- rhombohedral Ga2Al2BP5 (R3m), -3% uniaxial strain along [11-20]: PET-OMat-S+D3(BJ) (machine-learned potential) atomic volume 18.1 A^3/atom
- rhombohedral In2AlGaO6 (R3): HSE06@PBE calculated E_g (direct) 3.787 eV
- trigonal Ge3Si (P3m1): DFT-PBEsol atomic volume 22.2 A^3/atom
- TeSMo2O12 (I4mm): DFT-PBE conduction-band effective mass 1.47 m_0
- orthorhombic HfPtSi (Pnma): MACE-MPA-0 (machine-learned potential) atomic volume 16.3 A^3/atom; vs experiment: volume = 15.91 Å³/atom (diffraction)
- tetragonal Ga2TeS (P4/mmm): DFT-PBE (remark: doubtful) density of states N(E) averaged over approximately E_F ± 0.2 eV 0.394 states/eV per atom, mean magnitude of the group velocity on the Fermi surface 6.937 10⁵ m/s
- trigonal WMo3Se2Te6 (P3m1), +1.2% biaxial strain in the (0001) plane: r2SCAN+rVV10 (remark: doubtful: the gap is so narrow that the bands may be inverted) conduction-band effective mass 0.73 m_0
- hexagonal Gd2O2S (P-3m1), on the lattice of Nd2O2S: DFT-PBEsol average distance from each atom to its closest neighbor 2.437 Å, mean bond length between the Gd site and its 4 nearest neighbours 2.319 Å
- tetragonal GeScSbSe2Te2 (I-4m2), -1.2% uniaxial strain along [001]: DFT-PBE E(ε) − E(0) 1.467 meV per atom, uniaxial stress σ (positive in tension) -1.391 GPa
- orthorhombic FeCoPtRh (Pmmm): WC density of states N(E) averaged over approximately E_F ± 0.2 eV 1.194 states/eV per atom, mean magnitude of the group velocity on the Fermi surface 2.902 10⁵ m/s, spin polarisation near the Fermi level 0.59 %, maximum local spin moment 2.868 Bohr magnetons
- tetragonal SnSiC2 (P-4m2): DFT-PBEsol atomic volume 12.9 A^3/atom
- Al3PAsSb (P3m1), -1.5% biaxial strain in the (0001) plane: GW (G0W0 from PBE) calculated band gap 0.86 eV
- NbWS2Se2, sheet: DFT-PBE density of states N(E) averaged over approximately E_F ± 0.2 eV 0.516 states/eV per atom
- rhombohedral GaInN2 (R-3m): DFT-PBEsol calculated density 8.035 g/cm³, average distance from each atom to its closest neighbor 2.189 Å, lattice parameter along the a axis 3.138 Å, lattice constant c 15.45 Å, mean bond length between the Ga site and its 6 nearest neighbours 2.154 Å
- monoclinic HfW2ZrO8 (P2/m): DFT-PBEsol bulk elastic modulus 232 GPa
- HfVSiGeTe8, 2D sheet: PET-OMat-S (machine-learned potential) formation energy per atom -0.29 eV/atom
- rhombohedral MoSiC2 (R3m): DFT-PBEsol density of states N(E) averaged over approximately E_F ± 0.2 eV 0.400 states/eV per atom, mean magnitude of the group velocity on the Fermi surface 3.077 10⁵ m/s
- monoclinic TiCl4 (P2/c), on the lattice of HfCl4: PBE+D3(BJ) (remark: doubtful) conduction-band effective mass 6.22 m_0
- cubic LiPdAl2 (Fm-3m): optB88-vdW formation energy per atom -0.65 eV/atom
- tetragonal MgZn3O4 (P-4m2), +1.5% uniaxial strain along [110]: DFT-PBEsol atomic volume 11.8 A^3/atom
- trigonal GeHfCSn (P3m1): PET-OMAD-S (machine-learned potential) formation energy per atom 0.40 eV/atom
- Mg7SeSTe5 (Cm): DFT-r2SCAN conduction-band effective mass 0.23 m_0
- PtNi7Ge2Si6 (Pm), +1.2% biaxial strain in the (010) plane: DFT-PBEsol lattice parameter along the a axis 5.286 Å, lattice parameter b 3.335 Å, lattice constant c 11.50 Å, calculated density 7.534 g/cm³, average distance from each atom to its closest neighbor 2.304 Å, shortest Si–neighbor distance in the first coordination shell 2.241 Å
- monoclinic HfSi2O6 (C2): DFT-PBE calculated E_g (direct) 5.272 eV
- SnGe7S2Se6 (Pm): rev-vdW-DF2 orientationally averaged effective hole mass (harmonic average) 0.502 m_0
- YNbO4 (I-4m2): revTPSS orientationally averaged effective hole mass (harmonic average) 2.882 m_0
- GeSnO2 (Imma): SCAN conduction-band effective mass 0.36 m_0
- CaTiO3 (R3m): AM05 atomic volume 11.5 A^3/atom; vs experiment: CaTiO3 (Pnma): volume = 11.17 Å³/atom (diffraction)
- rhombohedral InGaBi2 (R3m): DFT-HSE06 calculated band gap 0.00 eV
- cubic HfSnO4 (F-43m): DFT-PBE (remark: without LO-TO splitting) highest-frequency Γ mode without LO–TO splitting 940 cm^-1
- tetragonal TaAgCo2 (P4/mmm): DFT-PBEsol elastic tensor component C33 316.8 GPa, elastic tensor component C44 150.3 GPa, directionally averaged bare plasma frequency 2.675 eV, unscreened plasma energy in the basal plane 2.857 eV, Drude ħω_p (c-axis component) 2.268 eV, ⟨ρλ⟩ (orientational average) 38.85 10⁻¹⁶ Ω m²
- trigonal Cd2HgZnS4 (P3m1), +0.8% biaxial strain in the (0001) plane: DFT-PBE conduction-band effective mass 0.10 m_0